Simulation summary

When wurtzite GaN co-doped with Mg (16.7% of cation sites) and Sn (16.7% of cation sites) (stress-free, one quasi-random Ga32Mg8Sn8N48 cell) is calculated with LDA (remark: not checked against measurements), the lattice constant a is 3.235 Å and the lattice constant c is 5.237 Å.

When SrHfO<sub>3</sub> perovskite with combined La_Sr and K_Sr substitution (1 and 1 per 8 f.u.) (lowest arrangement found, stress-free, space group Pm, pseudocubic axes a ≤ b ≤ c) is calculated with r2SCAN+rVV10 (remark: not checked against measurements), the lattice constant a is 4.073 Å, the lattice constant b is 4.073 Å, the lattice constant c is 4.084 Å, the volume per formula unit is 67.75 Å³, the mean bond angle at the anions that join octahedra is 157.9 degrees and the largest deviation of a cell angle from 90° is 0.3 degrees.

When tantalum trialuminide (TaAl<sub>3</sub>) (space group I4/mmm, tetragonal) (D022 structure, under a constant hydrostatic pressure of 4 GPa) is calculated with PBEsol, the lattice constant a is 3.796 Å and the lattice constant c is 8.424 Å.

When (Ga, Sb) co-doped rutile TiO<sub>2</sub> with 1 Ga and 1 Sb on Ti sites in 16 formula units (lowest arrangement found, stress-free, space group Fmm2, the ideal rutile cell's axes a ≤ b) is calculated with r2SCAN+rVV10 (remark: not checked against measurements), the lattice constant a is 4.589 Å, the lattice constant b is 4.589 Å, the lattice constant c is 2.962 Å, the volume per formula unit is 31.19 Å³ and the largest deviation of a cell angle from 90° is 0.1 degrees.

When polar orthorhombic (Pca21) HfO2 with Sc on 12.5% of the cation sites and W on 6.25% of the cation sites (stress-free, one quasi-random Hf26Sc4W2O64 cell) is calculated with LDA (remark: not checked against measurements), the lattice constant a is 5.176 Å, the lattice constant b is 4.960 Å and the lattice constant c is 4.987 Å.

When ZnO:Li,Al (4.17 and 4.17 cat%, respectively), layered hexagonal structure with the layers fixed flat (stress-free, one quasi-random Zn44Li2Al2O48 cell) is calculated with LDA (remark: not checked against measurements), the lattice constant a is 3.359 Å and the lattice constant c is 4.397 Å.

We ran HSE06 on HfO<sub>2</sub> (polar orthorhombic Pca2₁) doped with Ho on 6.25% of the cation sublattice and charge-balanced by vacancies on 1.56% of O sites (stress-free, one quasi-random Hf30Ho2O63 cell) (remark: not checked against measurements) and found that its lattice constant a is 5.260 Å, its lattice constant b is 5.050 Å and its lattice constant c is 5.091 Å.

We ran PBEsol on vacancy-compensated Si-doped AlN in the layered hexagonal phase, kept flat, with 6.25% Si and 2.08% vacancies per cation site (clamped to the wurtzite phase's (0001) plane at +3% biaxial strain, one quasi-random Al44Si3N48 cell) (remark: not checked against measurements) and found that its lattice constant a is 3.197 Å and its lattice constant c is 4.261 Å.

Experiment gives PtCoO2 (R-3m) a = 2.82, c = 17.8 Å (delafossite). When platinum cobalt oxide (PtCoO<sub>2</sub>) (space group R-3m, rhombohedral) (delafossite structure) is calculated with r2SCAN, the lattice constant a is 2.823 Å and the lattice constant c is 17.803 Å.

When polar orthorhombic (Pca21) ZrO<sub>2</sub> with La on 9.38% of the cation sites and V on 9.38% of the cation sites (stress-free, one quasi-random Zr26La3V3O64 cell) is calculated with r2SCAN+rVV10 (remark: not checked against measurements; the polar phase is strongly distorted), the lattice constant a is 5.383 Å, the lattice constant b is 5.085 Å and the lattice constant c is 5.134 Å.

When NaCl-type ZnO with Si on 2.08% of cation sites, compensated by 2.08% cation-site vacancies (stress-free, one quasi-random Zn46SiO48 cell) is calculated with PBEsol (remark: not checked against measurements), the lattice constant a is 4.257 Å.

We ran LDA on rock-salt Al<sub>0.67</sub>Sc<sub>0.33</sub>N co-doped with 4.17 at.% Ca and 4.17 at.% Ti (cation basis) (stress-free, one quasi-random Al28Sc16Ti2Ca2N48 cell) (remark: not checked against measurements) and found that its lattice constant a is 4.218 Å.